First-principles data

Formula, Space group, Case, expt., Theory, Remark, Magnetic moment [μB/atom]
PtCo2Nb, P4/mmm, uniaxial strain ∥ [110]: -2%, -, DFT-PBEsol, -, 0.18
Bi2CoNiO6, P4mm, -1% uniaxial strain along [001], -, rev-vdW-DF2, -, 0.14
EuAg2O2, I41/amd, -, -, PBE+U, -, 1.40
Ni2PdFe3, C2/m, -, -, DFT-PBEsol, -, 1.57
CoInCs2F6, Fm-3m, -, -, TPSS, -, 0.21
CuCrSeTe, P3m1, uniaxial strain ∥ [0001]: -0.8%, -, DFT-PBEsol, -, 0.76
MnNiZn2Te4, Pmm2, -1% biaxial strain in the (001) plane, -, DFT-PBEsol, "doubtful: the k-mesh, or the interpolation on it, may be too coarse", 0.42
VCaSrO4, I4mm, sheared by +4.5% between the [001] and [110] axes, -, DFT-PBE, -, 0.12
Cr2Ti4Li3O13, C2/m, -, -, PBE+U, -, 0.23
NiCo2Pd, P4/mmm, -, -, DFT-r2SCAN, doubtful, 1.23
FeNiB2, Amm2, +2.25% shear strain between [001] and [010], -, vdW-DF2, -, 0.28
Cr2SbO5, I41/amd, -, -, DFT-r2SCAN, -, 0.85
MnNbPSb, P3m1, at 2 GPa, -, DFT-PBEsol, -, 0.46
NiPtCoFe3, P4mm, -, -, DFT-r2SCAN, -, 2.03
Al3CoIr2, C2/m, -, -, DFT-PBE, -, 0.03
Ni2Pd3VSiGe2, Pm, "biaxial ε_∥ = +2.4%, (001) plane", -, revTPSS, -, 0.18
MnVP, P4/nmm, "biaxial ε_∥ = +1%, (110) plane", -, DFT-PBEsol, -, 0.35
Fe2CuSr3O6, P4/mmm, "biaxial ε_∥ = +1.6%, (001) plane", -, DFT-r2SCAN, -, 0.63
CoAg2Sb, Fm-3m, -, -, r2SCAN+rVV10, not the ground state, 0.51
chromium mononitride (CrN), I4/mmm, "biaxial ε_∥ = -1.5%, (001) plane", -, DFT-PBEsol, -, 0.00
FeCu2GeS4, Fmm2, sheared by +4.5% between the [010] and [001] axes, -, DFT-PBE, -, 0.00
MnSnNAs, P3m1, -, -, DFT-PBEsol, -, 0.67
L12 FeNi3, -, -, saturation moment per atom 1.183 μB (magnetic induction), SCAN, -, 1.32
MoZrBa2O6, Fm-3m, uniaxial strain ∥ [111]: -3.6%, -, PW91, -, 0.07